Computed values

## Hg4SSeTe2 (P3m1)
Stillinger-Weber (force field) results
elastic constant C44: 15.23 GPa
Poisson's ratio (Hill average): 0.350
longitudinal speed of sound in a polycrystal: 2.946 km/s
transverse speed of sound in a polycrystal: 1.416 km/s
elastic Debye temperature: 152.6 K

## Nb₂Ta₃CN₄ (P3m1)
PBEsol results
remark: doubtful
resistivity from phonons at 300 K (along c): 108.8 μΩ cm

## Au3In (I4/mmm)
r2SCAN results
volume: 18.4 Å³ per atom
experiment: Au3In (Pmmn): volume = 17.98 Å³/atom (diffraction)

## As₂OS₂ (P1)
HSE06+D3(BJ) results
hole mass (harmonic mean over directions): 0.436 m_e
shear modulus (Hill average): 15.63 GPa
Young's modulus (Hill average): 37.52 GPa
Poisson's ratio (Hill average): 0.201

## tin rhenium sulfide (SnReS₄) (Cm)
r2SCAN+rVV10 results
calculated band gap: 0.00 eV

## Mg3Cd3S4Se2 (P4mm)
BEEF-vdW results
calculated smallest direct gap: 1.147 eV

## YAg (Cmcm)
PET-OMAD-S (machine-learned potential) results
shear modulus (Hill average): 17.69 GPa
Young's modulus (Hill average): 48.89 GPa
Poisson's ratio (Hill average): 0.382
longitudinal speed of sound in a polycrystal: 3.663 km/s
transverse speed of sound in a polycrystal: 1.601 km/s
elastic Debye temperature: 187.5 K

## Pd-Au-Sn compound PdAuSn₂ (P3̄m1)
HSE06 results
remark: doubtful
mean Fermi velocity: 11.97 10⁵ m/s